Computed values

When VHfS3Se (space group P3m1) is calculated with r2SCAN+rVV10, the magnetic moment is 0.17 μB per atom. When rhombohedral ZnYPS (space group R-3m, no. 166) is calculated with DFT (LDA), the computed band gap is 0.90 eV. We ran DFT (LDA) on trigonal molybdenum vanadium nitride MoVN (space group P3m1, no. 156) (on the lattice of TiVN) and found that its density of states within about 0.2 eV of the Fermi level is 0.719 states/eV per atom and its mean Fermi velocity is 4.844 10⁵ m/s. We ran DFT (r2SCAN) on Mg2CdO3 (space group Cmcm) and found that its lowest optical phonon at the zone centre (negative if imaginary) is 108.0 cm⁻¹, its mean lattice thermal conductivity at 300 K is 5.854 W/(m K) and its mean lattice thermal conductivity at 300 K with a single isotope of each element is 5.901 W/(m K). We ran DFT-PBEsol on tetragonal Rh-Pd-Pt compound Rh8PdPt (space group P4/m, no. 83) and found that its bulk modulus is 285 GPa. When tetragonal barium lanthanum cobalt oxide BaLaCoO4 (space group I4mm, no. 107) is calculated with DFT (r2SCAN), the volume is 14.2 Å³ per atom. When MnFeAl2 (space group P4/mmm) is calculated with MACE-MPA-0 (machine-learned potential), the shear modulus (Hill average) is 73.41 GPa, the Young's modulus (Hill average) is 183.7 GPa, the elastic constant C11 is 178.4 GPa, the elastic constant C12 is 95.47 GPa, the elastic constant C13 is 105.0 GPa and the elastic constant C33 is 143.2 GPa. When monoclinic Ti-W-Al compound Ti2WAl3 (space group P2/m, no. 10) is calculated with hybrid DFT (HSE06), the volume is 15.6 Å³ per atom. When tetragonal Ga3InP2Sb2 (space group P-4m2, no. 115) (-3% biaxial strain in the (001) plane) is calculated with DFT-PBEsol, the lowest optical phonon at the zone centre (negative if imaginary) is 43.11 cm⁻¹. When hexagonal Sr-Zn compound SrZn5 (space group P6/mmm, no. 191) is calculated with AM05, the formation energy is -0.19 eV per atom. We ran BEEF-vdW on zinc blende AlN (+2.4% shear strain between [001] and [110]) and found that its lowest optical phonon at the zone centre (negative if imaginary) is 629.2 cm⁻¹. When tetragonal Ni-Au compound NiAu3 (space group P4/mmm, no. 123) is calculated with AM05, the density of states within about 0.2 eV of the Fermi level is 0.530 states/eV per atom and the mean Fermi velocity is 5.388 10⁵ m/s. We ran DFT (LDA) on trigonal GaIn2NAs2 (space group P3m1, no. 156) (remark: without LO-TO splitting) and found that its highest zone-center phonon is 566 cm⁻¹. We ran hybrid DFT (HSE06) on tetragonal Ti-W-Zn compound Ti5WZn2 (space group I4/mmm, no. 139) and found that its formation energy is -0.06 eV per atom. When tetragonal Hf-Ir-Au compound Hf4IrAu (space group P4/mmm, no. 123) is calculated with hybrid DFT (HSE06), the formation energy is -0.60 eV per atom. We ran mBEEF on cubic Ca-La-Cd compound CaLaCd2 (space group Fm-3m, no. 225) and found that its volume is 29.2 Å³ per atom. When tetragonal Y-Lu-Zn-In compound YLuZnIn (space group I4/mmm, no. 139) is calculated with DFT (r2SCAN), the formation energy is -0.49 eV per atom. We ran PET-OMat-S+D3(BJ) (machine-learned potential) on rhombohedral barium lanthanum ruthenium oxide Ba2LaRuO6 (space group R-3, no. 148) (remark: not the ground state) and found that its volume is 15.8 Å³ per atom. Experiment gives Ba2LaRuO6 (P-1) a volume of 15.59 Å³/atom (diffraction). We ran MS2 on trigonal Ga3PAs2 (space group P3m1, no. 156) (+0.5% uniaxial strain along [0001]) and found that its energy relative to the unstrained cell is 0.251 meV/atom and its uniaxial stress, positive in tension is 0.726 GPa. We ran r2SCAN+D3(BJ) on trigonal MgCsSbBr6 (space group P312, no. 149) (at 3 GPa) and found that its volume is 32.6 Å³ per atom. We ran vdW-DF3-opt2 on trigonal Ta-W compound Ta5W (space group P-3m1, no. 164) and found that its density of states within about 0.2 eV of the Fermi level is 1.140 states/eV per atom. When YHBr2 (space group P63/mmc) is calculated with r2SCAN+D3(BJ), the computed band gap is 4.02 eV. When orthorhombic Ga3InPSb3 (space group Pmm2, no. 25) is calculated with vdW-DF3-opt1, the volume is 27.8 Å³ per atom. We ran SG4 on AgPS (space group Pnma) (+2.4% biaxial strain in the (001) plane) and found that its volume is 20.3 Å³ per atom. When CdTe5 (space group P2/m) is calculated with hybrid DFT (HSE06), the density of states within about 0.4 eV of the Fermi level is 0.348 states/eV per atom. We ran BEEF-vdW on Pb2CdSnTe4 (space group R-3m) and found that its volume is 34.1 Å³ per atom. When tetragonal Ir-Pd-Ga compound Ir2PdGa (space group P4/mmm, no. 123) is calculated with DFT (LDA), the density of states within about 0.2 eV of the Fermi level is 0.749 states/eV per atom and the mean Fermi velocity is 3.656 10⁵ m/s. When hexagonal lanthanum copper silicide LaCuSi (space group P-6m2, no. 187) (on the lattice of LaZnSi) is calculated with hybrid DFT (HSE06) (remark: doubtful: the cells may be in different spin or electronic states, so their differences needn't come from the stated change), the density of states within about 0.2 eV of the Fermi level is 0.493 states/eV per atom. When orthorhombic InCuSSe (space group I212121, no. 24) (-2.25% uniaxial strain along [001], other dimensions held) is calculated with hybrid DFT (HSE06), the computed smallest direct gap is 1.087 eV, the energy relative to the unstrained cell is 3.144 meV/atom and the uniaxial stress, positive in tension is -1.954 GPa. As measured, unstrained InCuSSe (alloy, I-42d) has a band gap of 1.2 eV. We ran PET-OMAD-S (machine-learned potential) on cubic Al-Rh-Pd-Zn compound AlRhPdZn (space group F-43m, no. 216) and found that its formation energy is -0.78 eV per atom. We ran DFT-PBEsol on monoclinic Cd2K2SSe2 (space group C2/m, no. 12) and found that its elastic Debye temperature is 154.1 K. We ran DFT-PBEsol on hexagonal Ba-Sr compound Ba3Sr (space group P-6m2, no. 187) (remark: without LO-TO splitting) and found that its highest zone-center phonon is 83 cm⁻¹.